RbBa2P5O15 in Pc, no. 7 | r²SCAN+rVV10 | volume: 14.8 Å³/atom; vs lab value: volume = 14.94 Å³/atom (173 K, diffraction)
PtCuGa4 in P4/mmm, no. 123 | r2SCAN | volume: 16.7 Å³/atom
Fe4CoSn in P4/mmm, no. 123 | r2SCAN | volume: 13.0 Å³/atom
Ca5CdO6 in C2/m, no. 12 | r2SCAN | volume: 13.6 Å³/atom
LaVGe3 in P6_3/mmc, no. 194 | r²SCAN+rVV10 | volume: 19.5 Å³/atom
δ′-LiAl3 in Pm-3m | r2SCAN | volume: 16.0 Å³/atom
ZnAlAsS in R3m, no. 160 | r²SCAN+rVV10 | volume: 21.1 Å³/atom
beta-InSe | optB86b-vdW | volume: 29.9 Å³/atom
B4C in Cm, no. 8 | r2SCAN | volume: 7.2 Å³/atom
RbCaAs in P63/mmc | r²SCAN+rVV10 | volume: 28.3 Å³/atom
CuGa2AsTe2 in I-4m2, no. 119 | r2SCAN | volume: 25.7 Å³/atom
Os3Ge7 in Im-3m, no. 229 | r2SCAN | volume: 16.6 Å³/atom
SrIr6B4 in P6/mmm | r2SCAN | volume: 14.4 Å³/atom
Al2(CN2)3 in R-3c, no. 167 | r²SCAN+rVV10 | volume: 10.5 Å³/atom
Ba3Au4Sn4 in Immm | r2SCAN | volume: 29.3 Å³/atom
Cu6CrO8Br in Fm-3m, no. 225 | r²SCAN+U | volume: 11.4 Å³/atom
BaPdPtSb2 in P4/nmm, no. 129 | r2SCAN | volume: 24.4 Å³/atom
Pd4S in P-421c | r2SCAN | volume: 14.9 Å³/atom
Mg2Pd3Au in P4/mmm, no. 123 | r2SCAN | volume: 16.0 Å³/atom
CsLi6NbO6 in R-3m, no. 166 | HSE06 | volume: 10.5 Å³/atom
Mg3Ga4O9 in Cmm2, no. 35 | HSE06 | volume: 12.0 Å³/atom
Al2IrO6 in P4_2/mnm, no. 136 | r2SCAN | volume: 9.5 Å³/atom
PbSb2Te4 in R-3m | r²SCAN+rVV10 | volume: 33.2 Å³/atom
HfGeO4 in I41/a | r2SCAN | volume: 10.3 Å³/atom; vs lab value: volume = 10.34 Å³/atom (diffraction)
Na2CdIn in Pmma, no. 51 | r2SCAN | volume: 24.0 Å³/atom
Sr2Ir2CuSi3 in Amm2 | r2SCAN | volume: 18.9 Å³/atom
NbMo3 in Immm | r2SCAN | volume: 16.2 Å³/atom
Y3Cu3Sb4 in I-43d, no. 220 | r²SCAN0 | volume: 21.8 Å³/atom
BiAl(BO3)2 in C2 | PBE0 | volume: 14.4 Å³/atom
CuSbS3 in R-3, no. 148 | HSE06+D3 | volume: 19.5 Å³/atom
PKU-5 (Al4B6O15) | r2SCAN | volume: 9.8 Å³/atom
Er4Si3 in I-43d, no. 220 | HSE06 | volume: 23.3 Å³/atom